Compound & Space group & Case & Functional & VRH Poisson's ratio & Polycrystalline P-wave velocity [km/s] & Aggregate shear-wave velocity V$_{S}$ [km/s] & Debye characteristic temperature from elastic data [K] & measured \\
\hline
TaMo & Pm-3m & - & PBEsol & 0.338 & 5.125 & 2.538 & 334.3 & - \\
NbO & Pm$\bar{3}$m & - & PBEsol & 0.245 & 8.072 & 4.689 & 671.9 & Debye temperature 657 K (ordered defect NaCl, calorimetric, extrapolated to 0 K) \\
cubic perovskite CsCaF$_{3}$ & - & - & PBE & 0.260 & 4.575 & 2.605 & 322.2 & - \\
TiTaCu$_{2}$ & Pmmm & - & r2SCAN & 0.354 & 4.772 & 2.266 & 312.0 & - \\
beta-SiC & - & -1% uniaxial strain along [001] & PBEsol & 0.174 & 12.13 & 7.620 & 1149 & SiC (3C, F-43m): Poisson's ratio 0.17 (298 K, isotropic aggregate average from single-crystal elastic constants); SiC (P63mc): transverse speed of sound 7.62 km/s (ceramic, pressureless sintered Regular Hexoloy, residual porosity, density 3.152 g/cm3, ultrasonic); unstrained SiC (3C, F-43m): Debye temperature 1200 K (quoted as acoustic-phonon Debye temperature, approximate); unstrained SiC (cubic, F-43m): longitudinal speed of sound 11.2 km/s \\
rock-salt RbBr & - & - & LDA & 0.296 & 2.827 & 1.522 & 150.8 & Poisson's ratio 0.298 (rock salt, single crystal, 295 K, Hill average of single-crystal constants, ultrasonic pulse), longitudinal speed of sound 2.585 km/s (rock salt, single crystal, 295 K, Hill average of single-crystal constants, ultrasonic pulse), transverse speed of sound 1.387 km/s (rock salt, single crystal, 295 K, Hill average of single-crystal constants, ultrasonic pulse), Debye temperature 134 K (NaCl type, calorimetric) \\
GaAs & - & -1.5% biaxial strain in the (111) plane & PBEsol & 0.262 & 5.013 & 2.845 & 335.2 & unstrained GaAs (F-43m): Poisson's ratio 0.24, longitudinal speed of sound 5.24 km/s, transverse speed of sound 3.35 km/s (single crystal, 300 K, piezoelectrically active shear mode), Debye temperature 345 K (calorimetric, low-temperature T^3 limit of the heat capacity) \\
AuCu3-type ScIn$_{3}$ & Pm$\bar{3}$m & - & PBEsol & 0.319 & 3.721 & 1.917 & 227.7 & - \\
YGaN$_{2}$ & P$\bar{4}$m2 & -0.75% biaxial strain in the (110) plane & PBEsol & 0.393 & 5.831 & 2.450 & 339.1 & - \\
C15 LaNi2 & Fd-3m & - & LDA & 0.370 & 4.386 & 1.992 & 269.4 & - \\
cubic Laves phase SrIr$_{2}$ & - & - & PBEsol & 0.345 & 4.187 & 2.039 & 257.2 & Debye temperature 214 K (cubic Laves phase C15 (MgCu2 type), ceramic, calorimetric, specific heat) \\
B2 BePd & Pm-3m & - & LDA & 0.338 & 5.857 & 2.896 & 439.0 & - \\